compound; space group; system; theory; formation energy per atom [eV atom⁻¹]; experimental value
Li3BiN2; P-3m1; -; r2SCAN meta-GGA; -0.01; -
Y2Be4O7; P-4, No. 81; -; r2SCAN meta-GGA; -3.07; -
YBiSe3; Pnma, No. 62; -; r²SCAN+rVV10; -1.30; -
TiCCl4F4; P-1, No. 2; -; r²SCAN+rVV10; -1.94; -
Ti3SnB4; Pmmm; no spin; r2SCAN meta-GGA; -0.73; -
AcNb4O6; P4/mmm, No. 123; -; r2SCAN meta-GGA; -2.68; -
Na4Mo3S8; R3m, No. 160; -; DFT-LDA; -0.93; -
Th6PaRu3; P63mc, No. 186; -; DFT-LDA; -0.33; -
CsBaNbO4; P-3m1, No. 164; -; DFT (PBE); -2.61; -
CoCl2; Pa-3, No. 205; -; DFT (PBE); -0.43; CoCl2 (CdCl2 type, R-3m): formation enthalpy -313 kJ/mol
RbTl3PbS3; P21/m, No. 11; -; r²SCAN+rVV10; -0.66; -
Li4CrMn2P3; P4/nmm, No. 129; -; r2SCAN meta-GGA; -0.65; -
SrHgSiTe4; C2; -; r2SCAN meta-GGA; -0.66; -
LiScCl2; P63/mmc, No. 194; -; r2SCAN meta-GGA; -1.68; -
Lu2Co15Cu2; C2/m, No. 12; -; r2SCAN meta-GGA; -0.07; -
NiTcF6; Pn-3, No. 201; -; r²SCAN+U; -2.41; -
NaTlCl4; P21/c, No. 14; -; r2SCAN meta-GGA; -1.28; -
HgIn2Te4; I-42m, No. 121; -; HSEsol; -0.40; -
La2MnAs2S; Cmcm, No. 63; -; r2SCAN meta-GGA; -1.56; -
MnClF2; P4/mmm, No. 123; -; r2SCAN meta-GGA; -2.29; -
CoWN2; P63/mmc, No. 194; -; DFT (PBE); -0.12; -
KLiPbO2; C2/m, No. 12; -; HSE06+D3; -1.49; -
Ta7W9Mo2; P-3m1, No. 164; -; r2SCAN meta-GGA; -0.13; -
Zr3Cd; P4/mmm, No. 123; -; r²SCAN+rVV10; -0.09; -
SrAc2S4; Cc; -; r2SCAN meta-GGA; -2.53; -
BiSBr; Pnma, No. 62; -; HSE06+D3; -0.62; formation enthalpy -168 kJ/mol (give or take 0.02, at 298 K, from decomposition pressures)
SnS2O7; Cc, No. 9; -; DFT (PBE); -1.26; -
CsFeNbSe4; I-4, No. 82; -; r2SCAN meta-GGA; -0.95; -
SrCu2SiSe4; Ama2, No. 40; -; HSE06 hybrid DFT; -0.92; -
Ni2GaSi3; P-4m2, No. 115; -; r2SCAN meta-GGA; -0.38; -
Mg(OH)2; C2, No. 5; -; r²SCAN+rVV10; -1.86; Mg(OH)2 (brucite, P-3m1): formation enthalpy -924.5 kJ/mol (298 K, calorimetry)
Cs2Se; Fm-3m, No. 225; -; DFT (PBE); -1.08; -